{"formula": "intermetallic PdNi", "sg": "#187", "case": "(10-10) plane strained biaxially by -1.5%", "xc": "AM05", "net moment [μB per atom]": 0.54}
{"formula": "ruthenium niobium oxide (RuNbO4)", "sg": "#65", "case": "under +0.75% shear between [001] and [010]", "xc": "PBE", "net moment [μB per atom]": 0.17}
{"formula": "LiVF3", "sg": "R-3", "case": "+1% biaxial strain in the (0001) plane", "xc": "PBEsol", "net moment [μB per atom]": 0.00}
{"formula": "copper gallium niobium oxide (Cu4GaNbO8)", "sg": "#119", "xc": "AM05", "net moment [μB per atom]": 0.25}
{"formula": "L21 MnRh2Ge", "xc": "WC", "net moment [μB per atom]": 1.17, "experiment": "saturation moment per atom 1.155 μB (saturation magnetisation)"}
{"formula": "manganese iron tin nitride (Mn3Fe3Sn2N2)", "sg": "#115", "case": "(100) plane strained biaxially by +1.6%", "xc": "PBEsol", "net moment [μB per atom]": 1.18}
{"formula": "Sc2V2GeSi", "sg": "#99", "case": "under uniaxial strain of +1% in the [100] direction", "xc": "PBE", "net moment [μB per atom]": 0.14}
{"formula": "intermetallic IrCoAl2", "sg": "#123", "case": "+2.4% [100] uniaxial strain, lateral dimensions fixed", "xc": "PBE", "net moment [μB per atom]": 0.07}
{"formula": "intermetallic CoRh2", "sg": "#225", "xc": "PBEsol", "net moment [μB per atom]": 1.04}
{"formula": "TiMn2P12", "sg": "C2/c", "xc": "PBE", "net moment [μB per atom]": 0.03}
{"formula": "vanadium niobium oxide (VNbO4)", "sg": "#119", "xc": "r²SCAN", "net moment [μB per atom]": 0.33}
{"formula": "La5Co3Al2", "sg": "I213", "xc": "PBE", "net moment [μB per atom]": 0.00}
{"formula": "CsV4O8", "sg": "Cm", "xc": "PBE+U", "net moment [μB per atom]": 0.39}
{"formula": "intermetallic MoFeCuMg", "sg": "#99", "case": "at the lattice parameters of MoFeCuIn", "xc": "PBE", "net moment [μB per atom]": 0.44}
{"formula": "intermetallic MnFe2Co", "sg": "#10", "case": "(001) plane strained biaxially by +1%", "xc": "r²SCAN", "net moment [μB per atom]": 2.60}
{"formula": "FePtNi2", "sg": "Pmmm", "xc": "PBEsol", "net moment [μB per atom]": 1.07}